{"compound": "LaAg3Al2", "space_group": "P6/mmm", "method": "r²SCAN", "lattice constant a [Å]": 5.739, "lattice constant c [Å]": 4.256, "experiment": "a = 5.565, c = 4.521 Å (diffraction)"}
{"compound": "Ag6InSn", "space_group": "P-6m2", "system": "neutral Sn-on-Ag antisite (site 1 of 2), 24-atom cell, from the pure elements", "method": "r²SCAN+D3(BJ)-ATM+SOC", "remark": "doubtful", "formation energy [eV]": 0.8}
{"compound": "TaMoN", "space_group": "P4/nmm", "system": "Zr substituting for Ta, 1 in 8", "method": "LDA", "remark": "doubtful: it includes the strain energy of another functional's geometry", "substitution energy [eV]": -1.2}
{"compound": "monoclinic Pt2Ni5Ga2", "space_group": "C2/m, monoclinic", "system": "(110) slab, 10.1 Å film", "method": "GGA-PBEsol", "density of states within about 0.2 eV of the Fermi level [states/eV per atom]": 1.344}
{"compound": "MgLaCu2", "system": "(10-10)-oriented film, about 8 Å thick, with Au for the outermost Cu", "method": "HSE", "work function [eV]": 3.3}
{"compound": "HoCo2Si2", "space_group": "I4/mmm", "method": "GGA-PBEsol", "lattice constant a [Å]": 3.828, "lattice constant c [Å]": 9.647, "density [g/cm³]": 7.965, "mean distance to the nearest neighbour [Å]": 2.392, "shortest distance between two atoms [Å]": 2.246, "experiment": "a = 3.887, c = 9.688 Å (polycrystal, neutron powder diffraction)"}
{"compound": "orthorhombic indium monosulfide", "method": "GGA-PBEsol", "bulk modulus [GPa]": 33}
{"compound": "tetragonal Ca2SeTe", "space_group": "P4/mmm, tetragonal", "system": "As incorporated on the Se sublattice (As(Se)), 10% As", "method": "r²SCAN+D3(BJ)-ATM", "net spin moment of the cell [μB]": 1}
{"compound": "triclinic Ag7Al", "space_group": "P-1, triclinic", "system": "neutral N interstitial (N(i)), 24-atom cell", "method": "HSEsol", "density of states within about 0.4 eV of the Fermi level [states/eV per atom]": 0.225}
{"compound": "KBaSb", "space_group": "P31m", "system": "neutral Ba vacancy, 27-atom cell, from the pure elements", "method": "r²SCAN", "formation energy [eV]": 3.1}
{"compound": "CaAl2Si2-type BaMg2As2", "system": "(11-20) slab, 8.9 Å film", "method": "LDA", "electron affinity [eV]": 2.6}
{"compound": "Cs2BaCd2S4", "space_group": "C2/m", "method": "r²SCAN", "bulk modulus [GPa]": 23}
{"compound": "tetragonal CoNi2Al2", "space_group": "I4/mmm, tetragonal", "system": "(001) slab, 21.5 Å film", "method": "mBEEF", "work function [eV]": 4.7}
{"compound": "orthorhombic W3MoO12", "space_group": "Pmm2, orthorhombic", "system": "Nb incorporated on the W sublattice (Nb(W)) (site 2 of 2), 1 in 6", "method": "PET-OMAD-S (machine-learned potential)", "substitution energy [eV]": -0.2}
{"compound": "tetragonal Rb3Mn2Br7", "space_group": "I4/mmm, tetragonal", "method": "GGA-PBEsol", "remark": "not the ground state", "formation energy [eV per atom]": -1.4}
{"compound": "rhombohedral Zr3O", "space_group": "R-3c, rhombohedral", "system": "Ga incorporated on the Zr sublattice (Ga(Zr)), 1 in 24", "method": "HSE", "remark": "doubtful: it includes the strain energy of another functional's geometry", "substitution energy [eV]": 0.8}
{"compound": "Y5Ir4In", "space_group": "P4/mmm", "system": "(110) surface, 4.7 Å film", "method": "r²SCAN", "mean distance to the nearest neighbour [Å]": 2.778, "distance between the film's outermost nuclei [Å]": 2.568, "shortest distance between two atoms [Å]": 2.723}
{"compound": "tetragonal FePt3", "space_group": "P4/mmm, tetragonal", "system": "W incorporated on the Fe sublattice (W(Fe)), 1 in 8", "method": "GGA-PBEsol", "substitution energy [eV]": -0.6}
{"compound": "hexagonal Ru7B3", "space_group": "P6_3mc, hexagonal", "system": "Pt incorporated on the Ru sublattice (Pt(Ru)) (site 1 of 3), 1 in 28", "method": "GGA-PBEsol", "density of states within about 0.4 eV of the Fermi level [states/eV per atom]": 0.858}
{"compound": "HfZr3CN3", "space_group": "P4mm", "system": "neutral Zr-on-Hf antisite, 32-atom cell", "method": "r²SCAN", "density of states within about 0.4 eV of the Fermi level [states/eV per atom]": 0.283}
{"compound": "Sc2AsSb", "space_group": "P4/mmm", "system": "(110) surface, 16.9 Å film", "method": "HSE", "remark": "doubtful: it includes the strain energy of another functional's geometry", "surface energy [J/m²]": 0.5}
{"compound": "KNaCa2Br6", "space_group": "R3", "method": "GGA-PBEsol", "mean electronic relative permittivity": 3.021, "long-wavelength refractive index (mean over directions)": 1.738, "birefringence (extraordinary less ordinary index)": 0.003}
{"compound": "monoclinic CdZn5S5Se", "space_group": "Cm, monoclinic", "system": "neutral native S interstitial (S(i)), 36-atom cell", "method": "AM05", "theoretical widest gap near the Fermi level [eV]": 1.264, "theoretical gap between filled and empty levels [eV]": 1.264}
{"compound": "Sr3SiCl2", "space_group": "C2/m", "method": "HSE", "theoretical widest gap near the Fermi level [eV]": 0.613, "theoretical gap between filled and empty levels [eV]": 0.613}
{"compound": "cubic Ti6In2N", "space_group": "Fm-3m, cubic", "system": "(111) slab, 4.8 Å film", "method": "HSE", "remark": "doubtful: it includes the strain energy of another functional's geometry", "surface energy [J/m²]": 1.9}
{"compound": "α-rubidium azide", "system": "Ca incorporated on the Rb sublattice (Ca(Rb)), 1 in 8", "method": "GGA-PBEsol", "theoretical widest gap near the Fermi level [eV]": 3.829, "theoretical gap between filled and empty levels [eV]": 0.000}
{"compound": "ZrSn3S5Se3", "space_group": "P3m1", "system": "neutral Se-on-Sn antisite (site 3 of 3), 36-atom cell", "method": "HSE06+D3", "mean outward shift of the defect site's first shell of neighbours [Å]": -0.011, "largest shift of a host atom [Å]": 0.139}
{"compound": "tetragonal V2Ru3In", "space_group": "P4/mmm, tetragonal", "system": "neutral vanadium on the In site, 24-atom cell, from the pure elements", "method": "GGA-PBEsol", "formation energy [eV]": 0.6}
{"compound": "trigonal In4Ga2AsSb5", "space_group": "P3m1, trigonal", "method": "PBE0", "theoretical widest gap near the Fermi level [eV]": 0.731, "theoretical gap between filled and empty levels [eV]": 0.731}
{"compound": "tetragonal VWGeSi3", "space_group": "P4mm, tetragonal", "method": "GGA-PBEsol", "theoretical band gap [eV]": 0.0}
{"compound": "orthorhombic FeNiSnO4", "space_group": "Imma, orthorhombic", "method": "PBEsol+DMFT", "largest lasting moment of a d shell in the paramagnet [μB]": 3.851, "largest instantaneous moment of a d shell [μB]": 3.870}
{"compound": "tetragonal Na2TlPO4", "space_group": "I-42m, tetragonal", "system": "(100) slab, 14.1 Å film", "method": "LDA", "ionization energy [eV]": 5.9}